C4H9Cl3Sn (P21/m): theory against experiment

Volume
- calculated, r²SCAN+rVV10: 12.78 Å³/atom
- measured: 13.46 Å³/atom (203 K, diffraction)